Computed values

HSE12s predicts that Ti2PdAu [Fm-3m, #225] has a lowest ω_opt(Γ) (< 0 if imaginary) of -84.53 cm^-1.
TASK gives CsGaSbH [P3m1, #156] a theoretical minimum direct band gap of 1.407 eV.
PBEsol predicts that ScNi2P2 [P-3m1, #164] has a volume per atom of 14.0 Å3/atom.
HSE12s gives PdNiGe [P4/nmm] (+0.75% biaxial strain in the (110) plane) a theoretical E_gap of 0.00 eV.
r2SCAN+SOC gives HfZr3Pd2 [P4mm, #99] a formation enthalpy of -0.51 eV/atom.
r2SCAN predicts that MoAs2 [C2/m, #12] has a volume per atom of 17.0 Å3/atom. Experimentally, MoAs2 (C2) has a volume of 16.77 Å³/atom (diffraction).
PBEsol predicts that inverse Heusler Ti2CoSi (on the lattice of Ti2CoGa) has a lowest ω_opt(Γ) (< 0 if imaginary) of 190.4 cm^-1.
PET-OMat-S (machine-learned potential) gives ThSi2-type YSi2 [I41/amd] (+0.5% biaxial strain in the (001) plane) a lowest ω_opt(Γ) (< 0 if imaginary) of 95.86 cm^-1.